DFT results

PBEsol+U run on VAlSe₃ (R32, #155) finished: density of states within about 0.2 eV of the Fermi level = 0.063 states/eV per atom, spin polarisation near the Fermi level = 65.73 %, largest spin moment on one atom = 2.036 μB
DFT-PBE run on BiNbSe₄ (Cmmm, #65) finished: density of states at the Fermi level = 0.248 states/eV per atom
SevenNet-l3i5 (machine-learned potential) run on ScYN₂ (P4/mmm, #123) finished: elastic constant C44 = 121.1 GPa
PBE+D3 run on BiSb7Te12 (R3m), -1% biaxial strain in the (0001) plane finished: energy relative to the unstrained cell = 1.475 meV/atom, mean in-plane stress, positive in tension = -0.710 GPa
DFT (LDA) run on Cs₂PbZnBr₆ (Pmm2, #25) (remark: without LO-TO splitting) finished: top optical phonon = 250 cm⁻¹
DFT-r2SCAN run on NiCoO₂ (R3̄m, #166), in the unit cell of PtCoO₂ finished: calculated band gap = 0.00 eV
CHGNet 0.3.0+D3(BJ) (machine-learned potential) run on cadmium telluride (CdTe), +2% biaxial strain parallel to (111), zero out-of-plane strain (remark: without LO-TO splitting) finished: top optical phonon = 107 cm⁻¹ [experiment: unstrained CdTe (F-43m): highest zone-centre phonon 141 cm⁻¹ (Raman scattering)]
PET-MAD-S 1.6 (machine-learned potential) run on Y3Si2F (P-4m2) finished: energy of formation = -1.24 eV per atom
HSE06@PBE run on ordered K₀.₅Na₀.₅HS (Pm, #6), -1.5% (001) biaxial strain finished: calculated smallest direct gap = 3.921 eV
MACE-MPA-0 (machine-learned potential) run on Hg6SSe4Te (P3m1) finished: shear modulus (Hill average) = 13.01 GPa, Young's modulus (Hill average) = 35.16 GPa, elastic constant C11 = 58.05 GPa, elastic constant C12 = 34.23 GPa, elastic constant C13 = 26.43 GPa, elastic constant C33 = 65.17 GPa
PBE+D3 run on α-lithium metaaluminate finished: mean electron mass = 0.51 electron masses
SevenNet-l3i5 (machine-learned potential) run on TiNbC₂ (P4/mmm, #123), +3% (001) biaxial strain finished: volume = 11.5 Å³ per atom
DFT-PBE run on HfTiC2 (P4/mmm) finished: density of states within about 0.2 eV of the Fermi level = 0.149 states/eV per atom
PET-OMAD-S (machine-learned potential) run on cubic tantalum monocarbide finished: shear modulus (Hill average) = 156.3 GPa, Young's modulus (Hill average) = 400.9 GPa, elastic constant C11 = 663.2 GPa, elastic constant C12 = 129.3 GPa, elastic constant C44 = 107.5 GPa [experiment: shear modulus 220 GPa (B1, 300 K), Young's modulus 537 GPa (face-centered cubic), C11 595 GPa (B1, single crystal, ultrasonics), C12 150 GPa (B1, single crystal, neutron data), C44 190 GPa (B1, single crystal, neutron data)]
DFT-PBEsol run on ordered Cd₀.₂₅Hg₀.₂₅Zn₀.₅Te (R3m, #160) finished: volume = 31.1 Å³ per atom
DFT-PBEsol run on thortveitite-type scandium disilicate, -2% (001) biaxial strain finished: mean electron mass = 1.93 electron masses
DFT-HSE06 run on ordered FeTa₀.₅Nb₀.₅O₄ (Imm2, #44) (remark: not the ground state) finished: calculated band gap = 2.96 eV
PBE0@PBE run on CsSnClIBr (P4/mmm), +2.4% uniaxial strain along [100] finished: calculated smallest direct gap = 1.445 eV
vdW-DF-cx run on magnesium iodide (MgI₂), two-dimensional (2D) nanosheet, uniaxial strain of +0.8% in the sheet plane, transverse to the shortest primitive vector finished: calculated band gap = 3.72 eV
DFT-PBE run on WSnO₄ (Cmmm, #65) finished: density of states within about 0.2 eV of the Fermi level = 0.420 states/eV per atom
SevenNet-0 (machine-learned potential) run on NaBaZrNbO₆ (F4̄3m, #216) (remark: without LO-TO splitting) finished: top optical phonon = 823 cm⁻¹
DFT-PBEsol run on MgSnN2 (P3m1) finished: elastic constant C44 = 48.20 GPa
DFT-PBE run on Li₂PdIn (F4̄3m, #216), ε = +2% along [111], all other strain components zero finished: density of states at the Fermi level = 0.389 states/eV per atom, mean Fermi velocity = 8.590 10⁵ m/s, energy relative to the unstrained cell = 1.832 meV/atom, uniaxial stress, positive in tension = 2.051 GPa
DFT-PBE run on YGaAl6N8 (C2/m) (remark: doubtful: it includes the strain energy of another functional's geometry) finished: energy of formation = -1.14 eV per atom
DFT-PBE run on ScGaAl2O6 (R3), +4.5% biaxial strain in the (0001) plane, other dimensions held finished: calculated smallest direct gap = 3.138 eV
DFT-PBEsol run on ordered Sn₀.₅Si₀.₅O₂ (C2, #5) finished: shortest distance from Sn to its first shell of neighbours = 1.917 Å, longest distance from Sn to its first shell of neighbours = 1.945 Å
LDA+U run on double perovskite barium ferromolybdate, [111] axis strained uniaxially by -0.75% finished: net moment = 0.40 μB per atom [experiment: unstrained Ba2FeMoO6 (Fm-3m): saturation moment per atom 0.36 μB (powder, SQUID magnetometry)]
DFT-PBEsol run on RuNiSi₂ (P2₁, #4), +1% (001) biaxial strain finished: longest distance from Ni to its first shell of neighbours = 2.908 Å, strain normal to the (001) plane = -0.885 %
MACE-MPA-0 (machine-learned potential) run on KFe₂P₂ (I4/mmm, #139) (remark: doubtful: it relaxed to a cell whose proportions differ from the given one's by over 8%) finished: volume = 18.5 Å³ per atom
DFT-PBEsol run on MgZnW2O8 (P2), +1% uniaxial strain along [001] finished: energy relative to the unstrained cell = 0.645 meV/atom, uniaxial stress, positive in tension = 2.095 GPa
vdW-DF-cx run on Na₄RuIrO₆ (C2, #5), under an applied pressure of 6 GPa finished: largest spin moment on one atom = 1.429 μB
DFT-HSE06 run on HfPtSe₄ (P2₁/m, #11) finished: calculated smallest direct gap = 1.174 eV